Calculated properties

Sr6Pt2Au [P-31m], (11-20) surface, 14.8 Å film
functional: HISS
WF: 2.58 eV

Ba2CN2I2 [C2/m], (010) surface, 7.1 Å film
functional: r2SCAN+SOC
remark: doubtful: it includes the strain energy of another functional's geometry
specific surface energy: 0.25 J m-2

2H-TaS2 [P63/mmc], Mg substituting for Ta, 1 in 8
functional: rev-vdW-DF2
remark: doubtful: it includes the strain energy of another functional's geometry
ΔE_sub: 2.60 eV

WMo₃S₂Te₆ [#8], Vac_Te⁰ defect (site 3 of 6), vs. pure elements, 24 atoms/cell
functional: r2SCAN+rVV10
formation energy E_f: 3.06 eV

Sc2Ni6Si [C2/m], (110) surface, 8.6 Å film
functional: r²SCAN
calculated bandgap energy: 0.00 eV

Al₂Cu, (010)-oriented film, slab thickness ca. 8 Å, Miller indices {110} in the underlying cubic lattice, Ru substitution at the outermost Cu positions
functional: rev-vdW-DF2
remark: doubtful
density of states within about 0.2 eV of the Fermi energy: 0.385 states/eV per atom

YGe [#141], (001) facet, thickness t = 21.3 Å
functional: r²SCAN
density of states within about 0.2 eV of the Fermi energy: 0.652 states/eV per atom

Ba₂Ca₂P₂O [#139]
functional: optB88-vdW
volume per atom: 25.8 Å³/atom

Mg₂TaPt₃ [#123], Cd_Mg defect, 1 out of 8
functional: GGA-PBEsol
density of states within about 0.4 eV of the Fermi energy: 0.423 states/eV per atom

WIrO₄ [#65], (010) facet, thickness t = 6.7 Å
functional: GGA-PBEsol
WF: 5.56 eV

In2AlGa3Se6 [Cm]
functional: HSE06+D3
mass density: 4.829 g/cm^3
mean nearest-neighbour distance: 2.475 Å
length of lattice vector a: 17.22 Å
b-axis length: 3.836 Å
cell parameter along the c axis: 10.22 Å
β (conventional cell): 106.8 degrees

La₂SnI₂ [#164]
functional: r2SCAN+D3(BJ)
ΔE_f: -1.58 eV per atom

In₂Ge [#225], (110) facet, thickness t = 4.8 Å
functional: WC
remark: doubtful: it includes the strain energy of another functional's geometry
specific surface energy: 0.60 J m-2

GeTe [R-3m]
functional: r2SCAN+rVV10
volume per atom: 28.4 Å³/atom
observed: GeTe (Fm-3m): volume 27.16 Å³/atom (diffraction)

Ba₂LaTi₂O₇ [#139], Vac_O⁰ defect (site 3 of 3), 24 atoms/cell
functional: GGA-PBEsol
mean radial shift ⟨Δr⟩ of the defect's first neighbours (negative if inward): 0.017 Å
largest displacement magnitude among host-lattice atoms: 0.345 Å

Fe₅CoPd₃Pt [#25]
functional: r2SCAN+rVV10
remark: doubtful: it includes the strain energy of another functional's geometry
energy relative to the composition-weighted average of Fe₅CoPt₄ and Fe₅CoPd₄ in their Pmmm forms: -0.125 meV atom⁻¹

CuGePSe [#160], As_Se defect, 1 out of 13
functional: r2SCAN+SOC
density of states within about 0.4 eV of the Fermi energy: 0.195 states/eV per atom

Nb₂WMoSi₈ [#35]
functional: r²SCAN
length of lattice vector a: 4.591 Å
b-axis length: 7.985 Å
cell parameter along the c axis: 9.162 Å

Ti₆CSb [#148], As_Sb defect, 1 out of 4
functional: SG4
remark: doubtful: it includes the strain energy of another functional's geometry
ΔE_sub: -0.22 eV

SrPdSb [#194], Au_Pd defect, 1 out of 12
functional: r²SCAN
density of states within about 0.4 eV of the Fermi energy: 0.532 states/eV per atom

Ge₄Sb₂Te₅Se [#6]
functional: r2SCAN+rVV10
mass density: 5.870 g/cm^3
mean nearest-neighbour distance: 2.693 Å
length of lattice vector a: 8.591 Å
b-axis length: 3.948 Å
cell parameter along the c axis: 10.43 Å
β (conventional cell): 90.67 degrees

NiCu [C2/m], (001) surface, 15.4 Å film
functional: r²SCAN
remark: doubtful
WF: 4.32 eV

YNi2Ge [P63/mmc], (10-10) surface, 10.5 Å film
functional: SOGGA
density of states within about 0.2 eV of the Fermi energy: 0.711 states/eV per atom

Mg₂GaGe [#11], Gaᵢ⁰ defect, 32 atoms/cell
functional: GGA-PBEsol
density of states within about 0.4 eV of the Fermi energy: 0.306 states/eV per atom

Ni2Cu5 [Immm]
functional: GGA-PBEsol
density of states within about 0.4 eV of the Fermi energy: 0.710 states/eV per atom

beta-indium monoselenide, Be_Se defect, 1 out of 16
functional: r2SCAN+D3(BJ)-ATM
remark: doubtful: it includes the strain energy of another functional's geometry
ΔE_sub: 4.34 eV

ZrCoPt₂, (100)-oriented film, t_film ≈ 8 Å, surface ∥ parent {110}_tet
functional: GGA-PBEsol
net magnetic moment μ: 0.30 μ_B/atom

Ta3WMn2 [P4/mmm], (101) surface, 11.7 Å film
functional: HSE
net magnetic moment μ: 0.36 μ_B/atom

V₅S₄ [#87], Ni_V defect (7-fold site), 1 out of 15
functional: BLYP
density of states within about 0.4 eV of the Fermi energy: 0.629 states/eV per atom

V₂Ru₃Ir₃ [#187]
functional: r²SCAN
length of lattice vector a: 5.414 Å
cell parameter along the c axis: 4.285 Å

TiMoAl₂ [#44], (010) facet, thickness t = 12.6 Å
functional: LDA
WF: 4.52 eV

orthorhombic MnAl₆, Ag_Mn defect, 1 out of 6
functional: rMS-RPBEl
remark: doubtful: it includes the strain energy of another functional's geometry
ΔE_sub: 1.52 eV